First-principles data

Compound, Space group, experiment, Theory, Remark, Result
ordered SrS0.75Se0.25, No. 221, -, PET-MAD-S 1.6+D3(BJ) (machine-learned potential), -, VRH shear modulus G 35.20 GPa; E_Hill 86.23 GPa; C11 121.9 GPa; C12 17.43 GPa; C44 26.90 GPa; Hill-averaged Poisson ratio 0.225
Hf3 O1 Ta1, No. 221, -, MACE-MPA-0 (machine-learned potential), -, VRH shear modulus G 57.54 GPa; E_Hill 157.6 GPa; C11 241.6 GPa; C12 182.1 GPa; C44 89.31 GPa; Hill-averaged Poisson ratio 0.370
ordered CaAuAs0.5P0.5, No. 156, -, HSE06, doubtful, VRH shear modulus G 35.38 GPa; E_Hill 90.92 GPa; C11 165.0 GPa; C12 85.17 GPa; C13 26.72 GPa; C33 86.15 GPa
CsK3Au2Sb2, Pm, -, MACE-MPA-0 (machine-learned potential), -, VRH shear modulus G 7.48 GPa; E_Hill 19.84 GPa; Hill-averaged Poisson ratio 0.326; polycrystalline longitudinal sound velocity 2.412 km/s; polycrystalline shear wave velocity 1.225 km/s; Debye temperature from elastic constants 122.7 K
Ag1 F4 Sc1, No. 123, -, SevenNet-0 (machine-learned potential), -, VRH shear modulus G 25.23 GPa; E_Hill 69.03 GPa; C11 139.9 GPa; C12 88.84 GPa; C13 48.04 GPa; C33 139.6 GPa
Mg2Ge2As3P, C2, -, MACE-MPA-0 (machine-learned potential), -, VRH shear modulus G 20.76 GPa; E_Hill 55.76 GPa; largest normal-mode wavenumber at the simulation cell's Brillouin-zone center 342.0 1/cm; excess enthalpy over a mechanical mixture of I-42d MgGeP2 and I-42d MgGeAs2 0.480 meV/atom; Hill-averaged Poisson ratio 0.343; polycrystalline longitudinal sound velocity 4.796 km/s
cinnabar-type HgSe, -, HgSe (F-43m): shear modulus 14.8 GPa (isotropic average of measured elastic constants), PET-OMAD-S (machine-learned potential), -, VRH shear modulus G 13.46 GPa; E_Hill 34.98 GPa; C11 43.26 GPa; C12 14.32 GPa; C13 24.96 GPa; C33 54.75 GPa
SrPtO3, Cmcm, -, PET-OMAD-S (machine-learned potential), -, VRH shear modulus G 71.25 GPa; E_Hill 185.3 GPa; Hill-averaged Poisson ratio 0.301; polycrystalline longitudinal sound velocity 5.285 km/s; polycrystalline shear wave velocity 2.821 km/s; Debye temperature from elastic constants 406.8 K
Au1 Cs5 O2 S1, No. 123, -, LDA, -, VRH shear modulus G 8.82 GPa; E_Hill 23.88 GPa; C11 46.37 GPa; C12 10.36 GPa; C13 18.20 GPa
Al4 As1 In1 N4, No. 160, -, PET-OMat-S (machine-learned potential), -, VRH shear modulus G 61.66 GPa; E_Hill 159.3 GPa; C11 201.9 GPa; C12 75.00 GPa; C13 82.92 GPa; C33 277.5 GPa
In5NAs4, R3m, -, PET-OMAD-S (machine-learned potential), -, VRH shear modulus G 24.13 GPa; E_Hill 63.86 GPa; C11 93.83 GPa; C12 44.30 GPa; C13 37.34 GPa; C33 117.4 GPa
Al1 Ta2 Zn1, No. 139, -, SevenNet-l3i5 (machine-learned potential), -, VRH shear modulus G 35.47 GPa; E_Hill 99.45 GPa; C11 192.2 GPa; C12 167.8 GPa; C13 145.8 GPa; C33 217.9 GPa